Task: estimate the HSE result for the Ag2Al (1 0 0) surface (C2/c) (14.2-Å-thick slab).
Answer: density of states within about 0.2 eV of the Fermi level 0.254 states/eV per atom

Q: What does SevenNet-l3i5 (machine-learned potential) give for the Sc4Ru3Si (1 1 0) surface (P4/mmm) (9.1-Å-thick slab)?
A: The surface energy is 1.3 J/m2.

Task: estimate the rMS-RPBEl result for the Bi_Se defect (site 3 of 3) in BaSe3 (Pc) (substituted fraction x = 1/24).
Answer: calculated widest gap near the Fermi level 0.535 eV and calculated gap between filled and empty levels 0.000 eV
Experiment gives undoped BaSe3 (P-421m) a band gap of 1.6 eV (powder, optical absorption edge).

Task: estimate the r²SCAN result for the K_Ba defect in BaLaTi2O5 (P4/mmm) (substituted fraction x = 1/4).
Answer: substitution energy 1.1 eV